Y₃Ir₂Pd in P4/mmm
functional: MACE-MPA-0 (machine-learned potential)
remark: without LO-TO splitting
highest zone-center phonon: 179 cm⁻¹

GeSc₂Se₄ in R3m
functional: rVV10
remark: without LO-TO splitting
highest zone-center phonon: 273 cm⁻¹

InAl₃Sb₄ in P4̄m2
functional: PET-OMAD-S (machine-learned potential)
remark: without LO-TO splitting
highest zone-center phonon: 331 cm⁻¹

BeCd₃Te₄ in I4̄2m
functional: PET-OMAD-S (machine-learned potential)
remark: without LO-TO splitting
highest zone-center phonon: 424 cm⁻¹

TaW in P4/nmm
functional: PET-OMAD-S (machine-learned potential)
remark: without LO-TO splitting
highest zone-center phonon: 199 cm⁻¹

In₂O₃ (indium(III) oxide) in C2/m
functional: PBEsol
remark: without LO-TO splitting
highest zone-center phonon: 625 cm⁻¹
experimental value: In2O3 (Ia-3): highest zone-centre phonon 636 cm⁻¹ (at 10 K, by Raman spectroscopy, on a single crystal)

CsSnSb in P3m1
functional: PET-OMAD-S (machine-learned potential)
remark: doubtful: it relaxed to a cell whose proportions differ from the given one's by over 8%; without LO-TO splitting
highest zone-center phonon: 150 cm⁻¹

Sn₂C₃ in I4̄m2
functional: MACE-MPA-0 (machine-learned potential)
remark: without LO-TO splitting
highest zone-center phonon: 782 cm⁻¹

Hf₃ZrMo₆Cr₂ in R3m
functional: PBEsol
remark: without LO-TO splitting
highest zone-center phonon: 347 cm⁻¹

In₂Ge₂O₇ (indium germanate) in C2/m, on the lattice of Y2Ge2O7
functional: r2SCAN
remark: without LO-TO splitting
highest zone-center phonon: 953 cm⁻¹

Pb₂ZrNbO₆ in R3m
functional: r2SCAN
remark: without LO-TO splitting
highest zone-center phonon: 752 cm⁻¹

AuAlS2 in P3m1
functional: PBEsol
remark: without LO-TO splitting
highest zone-center phonon: 455 cm⁻¹